Crystal  Space group  System  Functional  Remark  Result  measured
C18H10Cl2P2O4  P21/c  -  HSE06+D3(BJ)  -  formation energy per atom -0.1 eV/atom  -
Bi6S2Se2Te5  C2/m  -  rev-vdW-DF2  -  average electron effective mass 0.12 mₑ  -
orthorhombic copper zinc silicon selenide  -  +2% isotropic strain within the (010) plane  r2SCANh  -  calculated bandgap 1.5 eV  Cu2ZnSiSe4 (Pmn21): band gap = 2.35 eV (roughly, a direct gap, at room temperature, by electrolyte electroreflectance, on a single crystal)
hexagonal Laves phase Mn2Co3Ge  -  -  DFT (PBEsol)  -  DOS within ~0.4 eV of E_F 1.166 states/eV per atom; spin polarization P close to the Fermi level -35.20 %; Hill shear modulus 56.86 GPa; modulus of elasticity (Hill average) 152.9 GPa; C11 254.4 GPa; C12 141.4 GPa  -
Al5 Co2 Ni2 Rh1  P4mm, #99  -  AM05+SOC  doubtful  total magnetic moment per atom 0.0 μB per atom  -
MgCu2-type YNi2  -  -  hybrid DFT (HSE06)  -  lowest zone-center optical phonon frequency (negative if imaginary) 117.9 1/cm  -
Mg1 O3 Zn2  P3m1, #156  uniaxial strain ε = +2.4% along [11-20]  rigid-ion Morse (force field)  -  V/N 12 Å³/atom  -
Ba2 Fe1 Ru1 S6  Fm-3m, #225  -  PBEsol+SOC  -  calculated bandgap 0.0 eV  -
Sr3AsClBr2  P4/mmm  -0.5% biaxial strain in the (001) plane  MACE-MPA-0 (machine-learned potential)  -  V/N 35 Å³/atom  -
Cd1 Pb3 S2 Se2  R3m, #160  -1.5% isotropic strain within the (11-20) plane  HSE12s  -  calculated bandgap 0.9 eV  -
Ca5 Ga2 P4  Cmce, #64  P = 6 GPa  PET-OMat-S (machine-learned potential)  -  V/N 24 Å³/atom  -
In3Ga3PSb5  Pmm2  -  DFT (r2SCAN)  -  reflectivity R(λ = 589 nm) 70.65 %; n(589 nm) 3.065; k (589 nm) 5.025; k (193 nm) 2.339  -
Ag3 Ca3 P2 Sb1  P-6, #174  -  DFT (PBEsol)  without LO-TO splitting  highest Γ-point phonon frequency 246 1/cm  -
O2 S2 Sb4 Se1 Te1  P-1, #2  P-1 atomic arrangement with 100% mixed pairs  rev-vdW-DF2  -  V/N 24 Å³/atom  -
Na1 P1 Zn1  P-6m2, #187  -  PET-MAD-S 1.6 (machine-learned potential)  -  C44 8.09 GPa; isotropic Poisson ratio (VRH) 0.261  -
Mn7 Ni1  Im-3m, #229  -  PET-OMat-S (machine-learned potential)  -  lowest zone-center optical phonon frequency (negative if imaginary) -61.30 1/cm  -
hcp Ar  P63/mmc  at 4 GPa  HSE06+BSE  -  binding energy of the lowest zero-momentum exciton 1.535 eV; energy of the first bright exciton 9.330 eV; index of refraction n at a wavelength of 589 nm accounting for electron-hole attraction 1.550  Ar (solid, Fm-3m) at ambient pressure: exciton binding energy = 2.1 eV (single crystal, n=1 Frenkel exciton), refractive index = 1.29 (at 488 nm, 60 K)
Ag1 Cu1 Li5  Imm2, #44  -  MACE-MPA-0 (machine-learned potential)  without LO-TO splitting  highest Γ-point phonon frequency 371 1/cm  -
Hf1 O4 Sr2  I4/mmm, #139  P = 15 GPa  HSEsol  -  calculated bandgap 5.2 eV  -
bismuth  Pnma, #62  -  DFT (PBEsol)  -  V/N 33 Å³/atom  Bi (R-3m): volume = 35.07 Å³/atom (78 K, diffraction)
O3 Sr2 Zn1  P-3m1, #164  cell parameters taken from Ca2ZnO3  hybrid DFT (HSE06)  -  calculated bandgap 4.9 eV  -
HfTaZr2Ge2  P4mm  -  hybrid DFT (HSE06)  -  calculated bandgap 0.0 eV  -
Sn3GeO8  Pmmm  -  DFT (PBEsol)  -  orientationally averaged effective hole mass (harmonic average) 1.519 mₑ  -
Co4 Fe4 Ge3 Si1  Pm, #6  -  HSE12s  doubtful: the cells may be in different spin or electronic states, so their differences needn't come from the stated change  total magnetic moment per atom 1.5 μB per atom  -
Al1 In5 P4 Sb2  Pmm2, #25  -  DFT (PBEsol)  -  V/N 27 Å³/atom  -
Nb1 Pd12 Sb2 Zr1  I4/mmm, #139  -  MS-PBEl  -  DOS within ~0.4 eV of E_F 0.474 states/eV per atom  -
sulfur  P21/c, #14  uniaxial strain ε = -3.6% along [001]  HSE06+D3  -  V/N 27 Å³/atom  unstrained S (Fddd): volume = 25.78 Å³/atom (diffraction)
α-mercury sulfide  -  -1.5% isotropic strain within the (11-20) plane  HSE06+D3  -  strain energy E_s 1.575 meV per atom; avg. in-plane stress (+ = tension) -0.604 GPa  -
Al1 F6 Ir1  R-3, #148  -  SevenNet-0 (machine-learned potential)  without LO-TO splitting  highest Γ-point phonon frequency 605 1/cm  -
WPtS4  P-3m1  -  rev-vdW-DF2  -  calculated bandgap 0.0 eV  -
C5H8S3  C2/c  -  HSE06+D3  -  avg. 1NN shell distance (S site) 1.739 Å  -
Al3 As1 B1 P3  P3m1, #156  -  DFT (r2SCAN)  -  formation energy per atom -0.4 eV/atom  -